First-principles data

* PbSnO4 (Cmmm): r²SCAN crystallographic density Dx 8.26 g cm⁻³, formation energy with respect to competing phases 17 meV/atom, cohesive energy Ec 4.31 eV atom⁻¹
* Co3(BO3)(PO4) (No. 8): r²SCAN+U crystallographic density Dx 4.14 g cm⁻³, formation energy with respect to competing phases 5 meV/atom
* In2S3 (Imm2): AFQMC on the volume (against r²SCAN+rVV10) volume correction ΔV/V from AFQMC -1.0 %
* MgV2O2F6 (No. 1): r²SCAN+U (remark: not an altermagnet) maximum spin polarization of the current over all directions 0.00 %, maximum altermagnetic spin splitting 0.00 eV, average altermagnetic (AM) splitting of opposite-spin bands 0.000 eV
* Li2SnSe3 (Cc): r²SCAN mean atomic volume 25.8 Å^3/atom [measured: volume 25.08 Å³/atom (173 K, diffraction)]
* LiCaH (No. 129): r²SCAN relative mass loss Δm/m0 for the first H2 release step 2.10 %
* NiV9O15 (P-1): r²SCAN+U (remark: the magnetic order is undecided) site magnetic moment (max.) 1.63 Bohr magnetons, net magnetization 0.69 T, absolute value of the spin polarization at EF 100 %, energy of the lowest non-ferromagnetic order relative to the ferromagnetic state -13 meV per magnetic atom
* CaYRh4 (No. 216): the RPA on the volume (on r²SCAN's orbitals) V_RPA 17.73 Å^3/atom
* Ca3TlN (Pm-3m): r²SCAN rigidity modulus 38 GPa, modulus of elasticity in tension 92 GPa
* ZnNi3B4O10 (No. 1): r²SCAN+U formation energy per atom -2.09 eV atom⁻¹
* TiRhAs (No. 62): r²SCAN crystallographic density Dx 8.36 g cm⁻³, formation energy with respect to competing phases 53 meV/atom, cohesive energy Ec 5.29 eV atom⁻¹, electronic DOS g(EF) 0.14 per eV per atom
* LiScSiO4 (Pnma): HSE calculated direct band gap 6.65 eV
* Cs3CoI5 (Pnma): r²SCAN+U+rVV10 site magnetic moment (max.) 2.58 Bohr magnetons, net magnetization 0.00 T, energy of the lowest non-ferromagnetic order relative to the ferromagnetic state -1 meV per magnetic atom
* Ba4Mn3O10 (No. 64): r²SCAN+U maximum altermagnetic spin splitting 0.06 eV, average altermagnetic (AM) splitting of opposite-spin bands 0.007 eV, E(lowest non-altermagnetic order) − E(lowest altermagnetic order) -0.1 meV per magnetic atom
* Cs2K(CO3)F (No. 5): r²SCAN mean atomic volume 20.4 Å^3/atom
* LaPd5Sb (No. 148): r²SCAN+rVV10 formation energy per atom -0.69 eV atom⁻¹
* MnCo5 (Cmmm), (001) surface: r²SCAN surface formation energy 2.40 J m-2
* C36 NbZn2 (10-12) (No. 194): r²SCAN surface formation energy 2.15 J m-2
* ZnSiBi2 (110) (No. 122): r²SCAN+rVV10 surface formation energy 0.58 J m-2
* CaNbF6 (No. 166): PET-OMat corrected by r²SCAN spread in axial thermal expansivity (largest minus smallest) from 300 to 800 K, by molecular dynamics with an interatomic potential corrected by density functional theory 0.1 10⁻⁶/K
* BaSi4O9 (No. 188): r²SCAN rigidity modulus 82 GPa, modulus of elasticity in tension 207 GPa
* V5Ge4 (Pnma), double counting: fixed, bands: pbesol, kelvin: 600: PBEsol+DMFT at 600 K with a fixed double counting, paramagnetic paramagnetic DMFT band gap 0.0 eV, m*/m_DFT from DMFT 1.46, DMFT Sommerfeld coefficient per mole of formula units 30.2 mJ/(mol K²), maximum persistent local moment μ_loc (one Cartesian component, paramagnetic DMFT) 0.62 Bohr magnetons, largest equal-time local moment ⟨m_z²⟩^(1/2) from dynamical mean-field theory (DMFT) 2.03 Bohr magnetons
* Al5O6(BO3) (Cmc21): diffusion Monte Carlo on cohesion (with LDA's fixed nodes) cohesive energy E_coh from diffusion quantum Monte Carlo 6.50 eV atom⁻¹
* Mg2NiH4 (No. 44): r²SCAN formation energy per atom -0.26 eV atom⁻¹
* Fe3NiP2 (No. 26): r²SCAN K0 215 GPa
* Li3RhH4 (No. 63): the RPA on a reaction (on r²SCAN's orbitals) average E_des for full H2 desorption at the RPA level 1.52 eV per molecule
* CaSc4O6 (013) (No. 63): r²SCAN E_vac − EF 3.44 eV
* MgS2O7 (No. 2): r²SCAN net magnetic moment μ 0.00 μ_B/atom
* Fe7Co4Ga (No. 2): r²SCAN crystallographic density Dx 8.27 g cm⁻³, formation energy with respect to competing phases 53 meV/atom, cohesive energy Ec 4.67 eV atom⁻¹, electronic DOS g(EF) 0.42 per eV per atom
* Bi5Cu2O12 (No. 12): r²SCAN calculated Eg 0.00 eV
* NaSn4S8 (No. 12): r²SCAN+rVV10 formation energy per atom -0.61 eV atom⁻¹
* Ti2Sn3O10 (No. 4): HSE calculated Eg 3.49 eV